Simulation summary

When AlAsSSe3 (space group P1) is calculated with PBEsol+D3(BJ), the mean electron effective mass is 0.65 m_e.
When Au4Ag3 (space group Immm) is calculated with SevenNet-l3i5 (machine-learned potential), the shear modulus (Hill average) is 18.17 GPa, the Young's modulus (Hill average) is 51.82 GPa, the Poisson's ratio (Hill average) is 0.426, the longitudinal speed of sound in a polycrystal is 3.107 km/s, the transverse speed of sound in a polycrystal is 1.116 km/s and the elastic Debye temperature is 143.8 K.
We ran SCAN on beta-BeO ((100) biaxial strain, ε∥ = +3%, ε⊥ = 0) and found that its onset of strong absorption (10 per μm) is 8.269 eV, its reflectance at 589 nm is 6.389 %, its refractive index at 589 nm is 1.677, its extinction coefficient at 589 nm is 0.000, its refractive index at 193 nm is 1.824 and its extinction coefficient at 193 nm is 0.000. In the lab, unstrained BeO (hexagonal, P63mc) shows a refractive index of 1.72 (at 589 nm).
When VPd3 (space group P63/mmc) (-0.75% biaxial strain parallel to (0001)) is calculated with rVV10, the density of states within about 0.2 eV of the Fermi level is 0.809 states/eV per atom, the spin polarisation near the Fermi level is 54.96 %, the largest spin moment on one atom is 1.039 μB, the magnetocrystalline anisotropy (positive for an easy axis) is -0.072 meV/atom, the magnetocrystalline anisotropy per volume (positive for an easy axis) is -0.768 MJ/m³ and the orbital moment of the most magnetic element is 0.002 μB.
When RhSn2 (space group Fm-3m) is calculated with DFT (LDA) (remark: doubtful: it includes the strain energy of another functional's geometry), the energy relative to the Fddd structure is -44.02 meV/atom.
When stannite Cu2ZnGeTe4 is calculated with DFT (LDA), the computed band gap is 0.00 eV.
When Cu3SbTe4 (space group Fmm2) (I-42m order) is calculated with v2-sregTM, the density of states within about 0.4 eV of the Fermi level is 0.379 states/eV per atom.
When NpAl3 (space group Pm-3m) is calculated with DFT (LDA) (remark: not the ground state; without LO-TO splitting), the highest zone-center phonon frequency is 287 cm-1.
We ran DFT-PBEsol on CdCr2VO6 (space group R3) (R3 order with 100% unlike pairs) and found that its net magnetic moment is 0.70 μB/atom.
We ran rev-vdW-DF2 on ordered SnTaTe0.25Se0.75 (space group I4mm) (+2% biaxial strain parallel to (001)) and found that its density of states within about 0.4 eV of the Fermi level is 0.403 states/eV per atom.
We ran hybrid DFT (HSE06) on Ge2HfCl7F (space group Cm) and found that its computed smallest direct gap is 3.970 eV and its hole mass (harmonic mean over directions) is 2.465 m_e.
We ran MS2 on D019 Fe3Ge (space group P63/mmc) (-2.4% biaxial strain parallel to (0001)) and found that its volume is 11.3 Å³/atom. As measured, unstrained Fe3Ge (P63/mmc) has a volume of 12.21 Å³/atom (diffraction).
We ran hybrid DFT (HSE06) on Fe3Co4Pt3 (space group P3m1) and found that its net magnetic moment is 1.79 μB/atom.
When Hf2InN (space group R-3m) (ε_[11-20] = +1%, uniaxial) is calculated with WC, the density of states within about 0.2 eV of the Fermi level is 0.381 states/eV per atom.
We ran MACE-MPA-0 (machine-learned potential) on Ti9Al3C2N (space group P-3m1) and found that its volume is 14.3 Å³/atom.
We ran EAM (force field) on Fe3Co3PdNi5 (space group Pmm2) and found that its lowest optical phonon at the zone centre (negative if imaginary) is 96.47 cm⁻¹.
We ran vdW-DF on Zr2WSi2 (space group P4/mbm) and found that its density of states within about 0.2 eV of the Fermi level is 0.368 states/eV per atom.
We ran vdW-DF-cx on Cu2PbSnSeTe3 (space group Ama2) and found that its computed smallest direct gap is 0.499 eV.
We ran DFT (r2SCAN) on LiGa3 (space group Pm-3m) and found that its formation energy is -0.16 eV/atom.
We ran r²SCAN+D3(BJ) on Mo3VS2Se6 (space group Pm) (+1.2% biaxial strain parallel to (001)) and found that its density of states within about 0.4 eV of the Fermi level is 0.299 states/eV per atom, its energy relative to the unstrained cell is 3.518 meV/atom and its mean in-plane stress, positive in tension is 2.589 GPa.
When C3H9ClGe (space group P21/m) (at 4 GPa) is calculated with HISS+SOC, the computed smallest direct gap is 7.694 eV and the hole mass (harmonic mean over directions) is 1.379 m_e.
We ran PBEsol+U+SOC on NiO (space group I4/mmm) (spins up-up-down) (remark: doubtful) and found that its energy relative to the parallel start is -60.23 meV per Ni atom.
When Pt5Sn2 (space group P4/mmm) is calculated with DFT-PBEsol, the volume is 17.3 Å³/atom.
When BeSnPAs (space group Cc) is calculated with vdW-DF2, the hole mass (harmonic mean over directions) is 0.163 m_e.